Calculated properties

GGA-PBEsol run on InPt2Y2 (P4/mbm), +3% biaxial (001) strain at constant perpendicular cell length finished: energy relative to the unstrained cell = 27.05 meV/atom, mean in-plane stress, positive in tension = 6.396 GPa
GGA-PBEsol run on Co2In4LiTi4 (P2/m) finished: formation energy = -0.3 eV per atom
DD-RSH-CAM run on 36H-CSi finished: calculated band gap = 2.9 eV [experimental value: CSi (4H, P63mc): band gap = 3.26 eV (below 5 K)]
r²SCAN run on CGe6Si5 (P3m1), +0.75% [0001] uniaxial strain finished: lattice constant a = 3.824 Å, lattice constant c = 18.92 Å, density = 4.075 g/cm³, mean distance to the nearest neighbour = 2.299 Å, shortest distance from C to its first shell of neighbours = 2.011 Å, longest distance from C to its first shell of neighbours = 2.011 Å
PBE0 run on scheelite GdNbO4 finished: calculated band gap = 6.3 eV [experimental value: GdNbO4 (monoclinic fergusonite, C2/c): band gap = 4.93 eV (powder, UV-vis diffuse reflectance)]
HSEsol run on AlIrLiNb (P-42m), -0.8% equibiaxial strain in (100) finished: density of states within about 0.4 eV of the Fermi level = 0.116 states/eV per atom, energy relative to the unstrained cell = 1.655 meV/atom, mean in-plane stress, positive in tension = -2.322 GPa
EAM (force field) run on W3MoCu2Al10 (P4/mmm) finished: bulk modulus = 112 GPa
LDA run on Al4As4SZn (R3m), -1.2% equibiaxial strain in (0001) finished: mean electron effective mass = 0.15 electron masses
r²SCAN run on AgNi3SbSn2 (Cm), at 8 gigapascals finished: longest distance from Ni to its first shell of neighbours = 2.748 Å, change in volume = -6.134 %
r²SCAN run on As2CdRb4 (R-3m), lattice parameters set to K4CdAs2 values finished: bulk modulus = 23 GPa
PET-OMat-S (machine-learned potential) run on PtSi (P63/mmc) finished: volume = 16 Å³ per atom [experimental value: PtSi (Pnma): volume = 14.95 Å³/atom (diffraction)]
GGA-PBEsol run on ordered Nb0.25Ta0.75B (Pmm2) finished: formation energy = -0.9 eV per atom